{"formula": "Zn2Hg2Se3Te", "sg": "#6", "case": "+2.4% [100] uniaxial strain, lateral dimensions fixed", "xc": "r²SCAN", "E_strain [meV per atom]": 4.821, "axial stress under uniaxial loading (tensile positive) [GPa]": 2.316}
{"formula": "Al2GaNP2", "sg": "#156", "case": "at a pressure of 4.5 GPa", "xc": "r2SCAN0", "calculated VBM–CBM gap [eV]": 1.20}
{"formula": "B1 NaF", "case": "at a pressure of 6 GPa", "xc": "r²SCAN", "calculated VBM–CBM gap [eV]": 7.94, "expt.": "NaF (Fm-3m) at ambient pressure: band gap = 11.5 eV (approximate value)"}
{"formula": "nitratine (NaNO3)", "case": "(11-20) plane strained biaxially by +0.75%", "xc": "PBE", "mean atomic volume [A^3/atom]": 13.2, "expt.": "unstrained NaNO3 (R-3c): volume = 12.50 Å³/atom (diffraction)"}
{"formula": "CaCrO4", "sg": "I41/amd", "case": "+1.5% biaxial strain in the (001) plane, other dimensions held", "xc": "revPBE", "average electron effective mass [m_0]": 1.58}
{"formula": "SrCaO2", "sg": "#166", "case": "under uniaxial strain of +2.4% in the [0001] direction", "xc": "PBEsol", "m_h* (harmonic average over directions) [m_0]": 0.860}
{"formula": "Co2Pd2GeSi3", "sg": "Pm", "xc": "PBEsol", "mean atomic volume [A^3/atom]": 13.2}
{"formula": "LaLuGa2O6", "sg": "#121", "xc": "r2SCAN+rVV10", "ΔE_f [eV atom⁻¹]": -2.96}
{"formula": "Ga3AlN3P", "sg": "#156", "xc": "LDA", "ΔE_f [eV atom⁻¹]": -0.72}
{"formula": "InAlNSb", "sg": "#156", "case": "under uniaxial strain of -2% in the [0001] direction", "xc": "PBE", "lattice parameter a [Å]": 3.963, "length of lattice vector c [Å]": 6.477, "density ρ [g/cc]": 5.232, "mean nearest-neighbor separation [Å]": 2.170, "min. N–1NN distance [Å]": 1.864, "longest N–X distance (X = first-shell neighbor) [Å]": 1.864}
{"formula": "Cd4HfSnO8", "sg": "#10", "xc": "MACE-MPA-0 (machine-learned potential)", "bulk modulus K [GPa]": 132}
{"formula": "HfPtS4", "sg": "P3m1", "case": "on the lattice of HfSnS4", "xc": "rev-vdW-DF2", "C33 [GPa]": 9.90, "C44 [GPa]": 4.67, "polycrystalline Poisson's ratio ν (Hill average)": 0.186}
{"formula": "InGaNAs", "sg": "#160", "xc": "revPBE", "remark": "doubtful: it includes the strain energy of another functional's geometry", "ΔE_f [eV atom⁻¹]": 0.28}
{"formula": "Ru2RhPt", "sg": "#10", "case": "at a pressure of 5 GPa", "xc": "PBEsol", "mean atomic volume [A^3/atom]": 13.6}
{"formula": "GaAlN2", "sg": "#8", "case": "under uniaxial strain of +1% in the [010] direction", "xc": "LDA", "m_h* (harmonic average over directions) [m_0]": 0.595}
{"formula": "WSSe", "sg": "#156", "xc": "PBE+D3(BJ)", "lattice parameter a [Å]": 3.215, "length of lattice vector c [Å]": 24.94, "density ρ [g/cc]": 8.775, "mean nearest-neighbor separation [Å]": 2.462}
{"formula": "WCo2", "sg": "Fd-3m", "xc": "EAM (force field)", "remark": "without LO-TO splitting", "ω_max(Γ) [cm⁻¹]": 435}
{"formula": "As", "sg": "Pm-3m", "xc": "r2SCAN+rVV10", "mean magnitude of the group velocity on the Fermi surface [10⁵ m/s]": 16.86}
{"formula": "HfSnO4", "sg": "#123", "case": "at a pressure of 8 GPa", "xc": "GW (G0W0@LDA)", "calculated VBM–CBM gap [eV]": 2.37}
{"formula": "delta-MoN", "sg": "#186", "case": "under +4.5% shear between [0001] and [1-100]", "xc": "r²SCAN", "remark": "doubtful: the cells may differ in a second way, such as a distortion that only some of them made, so their differences needn't come from the stated change", "N(E) within ~0.4 eV of E_F [states/eV per atom]": 0.389}
{"formula": "RbKRhF6", "sg": "F-43m", "xc": "SevenNet-l3i5 (machine-learned potential)", "bulk modulus K [GPa]": 14}
{"formula": "Ge2SiN4", "sg": "#9", "case": "+2.4% biaxial (001) strain at constant perpendicular cell length", "xc": "HSE06@PBE", "calculated VBM–CBM gap [eV]": 3.44}
{"formula": "PtAuSn2", "sg": "#164", "xc": "PBE", "lattice parameter a [Å]": 4.289, "length of lattice vector c [Å]": 5.579, "density ρ [g/cc]": 11.76, "mean nearest-neighbor separation [Å]": 2.786}
{"formula": "Mn2GaAlGe2", "sg": "P4mm", "case": "-0.8% biaxial strain in the (110) plane", "xc": "MACE-MPA-0 (machine-learned potential)", "E_strain [meV per atom]": 1.268, "average in-plane stress (σ_xx + σ_yy)/2 (tensile > 0) [GPa]": -1.751}
{"formula": "α-Ti", "sg": "P63/mmc", "case": "+1% biaxial strain in the (0001) plane", "xc": "r²SCAN", "remark": "without LO-TO splitting", "ω_max(Γ) [cm⁻¹]": 177}
{"formula": "Mn3SnN", "sg": "#166", "case": "(0001) plane strained biaxially by +0.8%", "xc": "PBE", "lattice strain Δd/d_0 of the (0001) planes [%]": -0.408}
{"formula": "BeZn3Te4", "sg": "#9", "xc": "PBE", "calculated VBM–CBM gap [eV]": 1.60}
{"formula": "InGaTe2", "sg": "P63mc", "xc": "SevenNet-l3i5+D3(BJ) (machine-learned potential)", "mean atomic volume [A^3/atom]": 32.5}
{"formula": "Ba4ScSbTa2O12", "sg": "P4/mmm", "case": "+2% uniaxial strain along [110]", "xc": "r²SCAN", "calculated VBM–CBM gap [eV]": 0.00}
{"formula": "Bi2Te3", "sg": "#166", "case": "+1.6% biaxial (0001) strain at constant perpendicular cell length", "xc": "HSE06@PBE", "calculated smallest direct gap [eV]": 0.503, "expt.": "unstrained Bi2Te3 (R-3m): smallest direct gap = 0.18 eV"}
{"formula": "CaCdF4", "sg": "#65", "xc": "PBEsol", "bulk modulus K [GPa]": 77}
{"formula": "Hf4CN", "sg": "#119", "xc": "PBEsol", "mean atomic volume [A^3/atom]": 15.7}